compound  space group  expt.  functional  remark  formation enthalpy [eV per atom]
In₃Ce  Pm-3m  formation enthalpy -47.88 kcal/mol (AuCu3 type, 298 K, DTA)  r2SCAN+D4  -  -0.54
C15 LuRh2  Fd-3m  -  vdW-DF3-opt2  -  -0.73
tetragonal sodium thioantimonate  -  -  r2SCAN  -  -0.94
rocksalt sodium iodide  -  formation enthalpy -288 kJ/mol, or -1.49 eV/atom (298 K)  LDA  -  -1.27
zinc germanate  R-3  -  PBE  -  -1.55
monoclinic tungsten dioxide  -  formation enthalpy -589.6 kJ/mol, or -2.037 eV/atom (298 K, Kubaschewski thermochemical tables)  r2SCAN+U  -  -1.98
rock-salt SrS  Fm-3m  formation enthalpy -452.3 kJ/mol (298 K)  r2SCAN+D4  -  -2.48
sigma-Ta2Al  P42/mnm  formation enthalpy -34.2 kJ/mol (298 K, Knudsen effusion mass spectrometry)  HSE06+D3  -  -0.33
AgTaO3  R3c  -  HSE06, corrected for spin-orbit coupling  -  -2.08
skutterudite Os₄LaSb₁₂  -  -  PBEsol  -  -0.20
PtTe  R-3m  -  r2SCAN  -  -0.39
RbTi₂P₃O₁₂  R-3c  -  r2SCAN+rVV10  -  -2.83
In₃Lu₅  P6₃/mcm  -  BEEF-vdW  -  -0.29
BaNd2ZnO5  I4/mcm  -  B3LYP  -  -3.00
Ag₂GeS₃  Cmc2₁  formation enthalpy -198 kJ/mol (298 K, EMF)  revTPSS  -  -0.14
BaCu2GeS4  P3121  -  revPBE  -  -0.78
CrB-type yttrium monosilicide  -  formation enthalpy -135 kJ/mol (298 K)  PBE+D3  -  -0.93
C15 Ir₂Y  -  formation enthalpy -178.2 kJ/mol (powder, direct synthesis calorimetry at 1473 K)  PBE+D3  -  -0.80
In4Se3  Pnnm  -  vdW-DF2  -  -0.49
GaHfPd₂  Fm-3m  -  MACE-MPA-0 (a learned potential that was trained on PBE), at its own relaxed structure and not DFT's  -  -0.74
1T-iron(II) iodide  -  formation enthalpy -27.8 kcal/mol (298 K)  revPBE+D3  D3 may have made this false  -0.19
perovskite KZnF3  Pm-3m  -  PBE+D3  -  -2.58
monoclinic molybdenum dioxide  -  formation enthalpy -588.9 kJ/mol (298 K)  rVV10  -  -2.13
SnPtHf  F-43m  -  revPBE  -  -0.94